| Formula | Symmetry | Case | experiment | Method | Remark | Result |
|---|---|---|---|---|---|---|
| Ni2InBi | Pmn21 | (100) surface, 6.1 Å film | - | PBE | - | density of electronic states g(E) within roughly 0.2 eV on either side of the Fermi level 0.774 states/eV per atom |
| cubic CoCu3 (111) | Pm-3m, no. 221 | 6.1 Å film | - | PBE | - | density of electronic states g(E) within roughly 0.2 eV on either side of the Fermi level 1.041 states/eV per atom; spin polarization ratio near the Fermi energy -71.56 %; largest atomic spin magnetic moment 1.417 Bohr magnetons |
| orthorhombic NiGe (001) | - | 11.5 Å film | - | PBEsol | - | density of electronic states g(E) within roughly 0.2 eV on either side of the Fermi level 0.460 states/eV per atom |
| orthorhombic Fe3NiB2 (110) | Fmm2, no. 42 | 7.2 Å film | - | PBEsol | - | density of electronic states g(E) within roughly 0.2 eV on either side of the Fermi level 0.701 states/eV per atom; spin polarization ratio near the Fermi energy -30.99 %; largest atomic spin magnetic moment 2.637 Bohr magnetons |
| tetrataenite (NiFe) | - | (110) surface plane, 10.5 Å film | - | r2SCAN | - | density of electronic states g(E) within roughly 0.2 eV on either side of the Fermi level 0.744 states/eV per atom; largest atomic spin magnetic moment 3.133 Bohr magnetons |
| PtNiGe2 | Pmc21 | (010) surface, 6.1 Å film | - | PBEsol | - | density of electronic states g(E) within roughly 0.2 eV on either side of the Fermi level 0.626 states/eV per atom |
| WC-type MoN | P-6m2 | (11-20) surface, 8.5 Å film | - | r2SCAN | - | density of electronic states g(E) within roughly 0.2 eV on either side of the Fermi level 0.536 states/eV per atom |
| LaY | P-6m2 | (11-20) surface, 7.1 Å film | - | PBE | - | density of electronic states g(E) within roughly 0.2 eV on either side of the Fermi level 1.541 states/eV per atom |
| tetragonal MoGeSi (110) | I4mm, no. 107 | 11.5 Å film | - | PBE | - | density of electronic states g(E) within roughly 0.2 eV on either side of the Fermi level 0.532 states/eV per atom |
| FeB | - | film with its surfaces parallel to the (001) planes, about 8 Å thick, with Mn for the outermost Fe | - | PBE | - | density of electronic states g(E) within roughly 0.2 eV on either side of the Fermi level 0.560 states/eV per atom; spin polarization ratio near the Fermi energy -30.36 %; largest atomic spin magnetic moment 3.013 Bohr magnetons |
| rock-salt GdN | - | - | GdN (Fm-3m): ordered moment = 7 μB (film, 79.4 nm, for Gd, SQUID saturation magnetisation) | PBE | - | density of electronic states g(E) within roughly 0.2 eV on either side of the Fermi level 0.050 states/eV per atom; spin polarization ratio near the Fermi energy 78.88 %; largest atomic spin magnetic moment 7.124 Bohr magnetons |
| orthorhombic Cs2ZrPAs | Immm, no. 71 | - | - | PBE | - | density of electronic states g(E) within roughly 0.2 eV on either side of the Fermi level 1.139 states/eV per atom |
| ThCr2Si2-type BaPd2As2 (100) | I4/mmm, no. 139 | 4.5 Å film | - | LDA | - | density of electronic states g(E) within roughly 0.2 eV on either side of the Fermi level 0.538 states/eV per atom |
| MnP-type PdSi (001) | Pnma, no. 62 | 6.2 Å film | - | PBE | - | density of electronic states g(E) within roughly 0.2 eV on either side of the Fermi level 0.470 states/eV per atom |
| C49 TiSi2 (001) | - | 3.5 Å film | - | LDA | - | density of electronic states g(E) within roughly 0.2 eV on either side of the Fermi level 0.723 states/eV per atom |
| MnNi2 | I4/mmm | - | - | PBE | - | density of electronic states g(E) within roughly 0.2 eV on either side of the Fermi level 0.970 states/eV per atom; average electron speed at the Fermi level 2.951 10⁵ m/s; spin polarization ratio near the Fermi energy -12.99 %; largest atomic spin magnetic moment 3.257 Bohr magnetons |
| TiNbRu2 | P4/mmm | (110) surface, 4.3 Å film | - | PBE | doubtful | density of electronic states g(E) within roughly 0.2 eV on either side of the Fermi level 0.844 states/eV per atom |
| InTe | - | film with its surfaces parallel to the (110) planes, about 11 Å thick, with Pb for the outermost In | - | PBE | - | density of electronic states g(E) within roughly 0.2 eV on either side of the Fermi level 0.377 states/eV per atom |
| B2 SrCd (110) | - | 16.9 Å film | - | PBEsol | - | density of electronic states g(E) within roughly 0.2 eV on either side of the Fermi level 0.857 states/eV per atom |
| AgSe | - | (110) film, about 10 Å thick, with Br for the outermost Se | - | optB88-vdW | - | density of electronic states g(E) within roughly 0.2 eV on either side of the Fermi level 0.772 states/eV per atom |
| rhombohedral Ge2SiC | R3m, no. 160 | - | - | PBEsol | - | density of electronic states g(E) within roughly 0.2 eV on either side of the Fermi level 0.143 states/eV per atom |
| tetragonal Ca2Au2Pb (100) | P4/mbm, no. 127 | 7.8 Å film | - | PBE | doubtful | density of electronic states g(E) within roughly 0.2 eV on either side of the Fermi level 0.566 states/eV per atom |
| monoclinic Ni2Cu3 (100) | C2/m, no. 12 | 3.6 Å film | - | LDA | - | density of electronic states g(E) within roughly 0.2 eV on either side of the Fermi level 1.249 states/eV per atom |
| full-Heusler MnFe2Si (110) | - | 5.8 Å film | - | LDA | - | density of electronic states g(E) within roughly 0.2 eV on either side of the Fermi level 1.147 states/eV per atom; spin polarization ratio near the Fermi energy 38.14 %; largest atomic spin magnetic moment 2.133 Bohr magnetons |